PET-OMat-S (machine-learned potential) predicts that rhombohedral In2Tl2Al3Sb7 (R3m, No. 160) has an elastic stiffness coefficient c44 of 16.10 GPa, a ν_VRH of 0.297, a longitudinal sound velocity v_l (polycrystalline) of 3.419 km/s, a transverse elastic wave velocity in the polycrystal of 1.837 km/s and a θ_D^el of 187.9 K.
r²SCAN+SOC gives hexagonal HfMo6P4 (P-6m2, No. 187) (at 3 GPa) a calculated E_gap of 0.00 eV.
vdW-DF-C09 predicts that cubic VRh3 (Pm-3m, No. 221) ((001) biaxial strain, ε = -0.8%) (remark: doubtful: the average over energy may be far from the value at the Fermi level itself, and can even change the other way) has a density of states within about 0.2 eV of the Fermi energy of 0.587 states/eV per atom.
r²SCAN gives VCrMnGe (F-43m) (remark: doubtful) a density of states within about 0.2 eV of the Fermi energy of 0.521 states/eV per atom, a mean Fermi velocity ⟨v_F⟩ of 2.568 10⁵ m/s, a spin polarization around the Fermi energy of -99.71 %, a G_VRH of 93.79 GPa, a Young's modulus (Voigt–Reuss–Hill average) of 241.6 GPa and an elastic stiffness coefficient c11 of 265.6 GPa.
SevenNet-l3i5 (machine-learned potential) predicts that cubic BaPbO3 has a mean atomic volume of 16.5 Å³/atom. When BaPbO3 (C2/m) is measured, the volume is 15.47 Å³/atom (diffraction).
r²SCAN gives hexagonal ScP (P-6m2, No. 187) (uniaxial strain ε = -3% along [11-20]) a mean atomic volume of 19.3 Å³/atom. In experiments on unstrained ScP (Fm-3m), the volume is 18.74 Å³/atom (diffraction).
PET-MAD-S 1.6 (machine-learned potential) gives cubic Laves phase HfW2 (at the lattice parameters of TaW2) a longitudinal sound velocity v_l (polycrystalline) of 4.600 km/s, a transverse elastic wave velocity in the polycrystal of 2.504 km/s and a θ_D^el of 323.0 K.
r²SCAN predicts that HgMgSe2 (R3m) has a D_calc of 5.703 g cm⁻³, a nearest-neighbor distance averaged over all atoms of 2.603 Å, an a-axis length of 4.303 Å, a unit-cell edge length c of 20.86 Å and an average distance from the Se site to its 4 nearest neighbors of 2.628 Å.
HSE predicts that monoclinic SnSeTe (C2/m, No. 12) ((100) biaxial strain, ε = +1%) has a calculated E_gap of 0.00 eV.
GGA-PBEsol gives Sr3CuTiO6 (C2/c) an enthalpy of formation of -2.62 eV atom⁻¹.
PET-OMat-S (machine-learned potential) predicts that monoclinic ZrTi2V6 (C2/m, No. 12) (at the lattice parameters of ZrTi2Nb6) has a G_VRH of 15.73 GPa, a Young's modulus (Voigt–Reuss–Hill average) of 41.57 GPa, a ν_VRH of 0.322, a longitudinal sound velocity v_l (polycrystalline) of 3.492 km/s, a transverse elastic wave velocity in the polycrystal of 1.791 km/s and a θ_D^el of 225.7 K.
PET-OMat-S (machine-learned potential) gives gamma-MoC (P-6m2) a G_VRH of 228.4 GPa, a Young's modulus (Voigt–Reuss–Hill average) of 562.0 GPa, an elastic stiffness coefficient c11 of 617.1 GPa, an elastic stiffness coefficient c12 of 190.7 GPa, an elastic stiffness coefficient c13 of 171.2 GPa and an elastic stiffness coefficient c33 of 849.7 GPa.
r²SCAN gives orthorhombic SrAg2AlSe4 (I222, No. 23) a mean atomic volume of 24.7 Å³/atom.
HSE predicts that trigonal Pt4Cu5Al3 (P3m1, No. 156) (at the lattice parameters of Ag4Cu5Al3) has a calculated E_gap of 0.00 eV.
GGA-PBEsol gives trigonal RbNiO6I (P312, No. 149) (at 6 GPa) a harmonic average of the effective mass of holes over crystal directions of 3.541 mₑ.
DFT-LDA gives HfCo2Ga (Fm-3m) a total magnetic moment per atom of 0.00 Bohr magnetons per atom. Experiment gives HfCo2Ga (Fm-3m) a saturation moment per atom of 0.15 μB.